Computed values

orthorhombic Sc7GeS5 [Cmcm, #63] by r2SCAN+rVV10 -> magnetization M 0.00 μB per atom
monoclinic GeNb6O16 [Cc, #9] by DFT (r2SCAN) -> magnetization M 0.00 μB per atom
trigonal NiCu4C4 [P-3m1, #164], (0001) surface plane by DFT (r2SCAN) -> electron work function 4.31 eV
tetragonal Re9Al8Si10 [I4mm, #107], temperature: 1600 by PET-MAD, by classical dynamics at 300 K -> coefficient of linear thermal expansion (CLTE) at 300 K from MD simulations using a universal machine-learning potential 8.2 ppm/°C
Ba2Bi2O5 [Pbam] by r2SCAN+U -> computed energy gap 1.33 eV
rhombohedral Rh7Ga2As3 [R-3m, #166] by r2SCAN+rVV10 -> V/N 14.7 Å³ per atom
trigonal ScGa3Al2 [P-3m1, #164] by DFT (r2SCAN) -> magnetization M 0.00 μB per atom
orthorhombic MgAlSbTe [Pca21, #29] by DFT (r2SCAN) -> electronic part of the relative permittivity at the r²SCAN level 7.18
SrAl2Te2S2 [R-3m] by DFT (r2SCAN) -> V/N 30.5 Å³ per atom
spinel manganese dioxide, (100) surface plane, on: cation by r2SCAN+U -> E_ads (NH3, metal/metalloid ion site) -1.28 eV
In4GaAs5 [R3m] by r2SCAN+rVV10 -> crystallographic density D_x 5.55 g/cm³, energy relative to competing phases 20 meV per atom, cohesive energy (E_coh) 3.25 eV/atom
tetragonal ordered Na0.8Li0.2F [I4/m, #87] by r2SCAN+rVV10 -> bulk modulus 60 GPa
tetragonal ordered TlIn0.75Al0.25S2 [P4/nbm, #125] by r2SCAN+rVV10 -> computed energy gap 1.09 eV
triclinic Sc4Sn3O12 [P-1, #2], carriers: electrons by hybrid DFT (HSE06) -> minimum vertical separation between the two lowest conduction bands near the CBM (HSE06, up to 5 eV) 1.31 eV
SnB3O6 [P21/c] by DFT (r2SCAN) -> heat of formation -2.23 eV/atom
rhombohedral Mg2SnI6 [R3m, #160] by r2SCAN+rVV10 -> V/N 36.5 Å³ per atom
orthorhombic AlTi3O8 [Pmmn, #59] by hybrid DFT (HSE06) -> V/N 11.0 Å³ per atom
monoclinic NbNi4IrCuTe2 [C2/m, #12], (100) surface plane by DFT (r2SCAN) (remark: on (100), next to Ni) -> activation barrier E_a for H2O(ads) dissociation calculated with the r2SCAN functional 1.77 eV, r2SCAN activation energy for H2O dissociation from the gas phase 1.37 eV, dissociative chemisorption energy of H2O with fragments on neighbouring sites at the r²SCAN level 0.70 eV, H2O dissociation TS energy (r2SCAN) 1.37 eV
monoclinic Zn2PtO4 [P2/c, #13] by hybrid DFT (HSE06) -> computed energy gap 2.95 eV
hexagonal Re10OsC3N2 [P-6m2, #187] by DFT (r2SCAN) -> bulk modulus 422 GPa
hexagonal Ti3SiN2 [P63/mmc, #194], (10-12) surface plane by DFT (r2SCAN) -> surface energy per unit area 2.02 J/m2
monoclinic Ba2(O2)3 [C2/m, #12] by DFT (r2SCAN) -> heat of formation -1.48 eV/atom
monoclinic Cd2Al4Cr3Te12 [C2/m, #12] by r2SCAN+rVV10 -> crystallographic density D_x 5.24 g/cm³, energy relative to competing phases 18 meV per atom, cohesive energy (E_coh) 3.31 eV/atom, D(E_F) 0.32 per eV per atom
hexagonal Mg2Fe3Ni9P7 [P-6, #174] by DFT (r2SCAN) -> bulk modulus 165 GPa
orthorhombic CsPaTeO6 [Imma, #74] by DFT (r2SCAN) -> crystallographic density D_x 6.11 g/cm³, energy relative to competing phases -70 meV per atom, cohesive energy (E_coh) 5.32 eV/atom
orthorhombic WNiBe [Imma, #74], (211) surface plane, treated as non-magnetic by DFT (r2SCAN) -> surface energy per unit area 3.15 J/m2
tetragonal Sc2Mg2Ru [I4/mmm, #139] by r2SCAN+rVV10 -> magnetization M 0.00 μB per atom
cubic Pt2In3Sn [Pn-3m, #224] by DFT (r2SCAN) -> V/N 21.9 Å³ per atom
SiB6 [R-3m] by DFT (r2SCAN) -> V/N 9.3 Å³ per atom [measured: SiB6 (Pm-3m): volume 10.06 Å³/atom (diffraction)]
TiGeF6 [P-1] by DFT (r2SCAN) -> V/N 15.4 Å³ per atom
tetragonal TiGeBi [P4/nmm, #129] by DFT (r2SCAN) -> heat of formation -0.27 eV/atom
hexagonal Ti3N [P63/mmc, #194], (10-11) surface plane by DFT (r2SCAN) -> surface energy per unit area 2.22 J/m2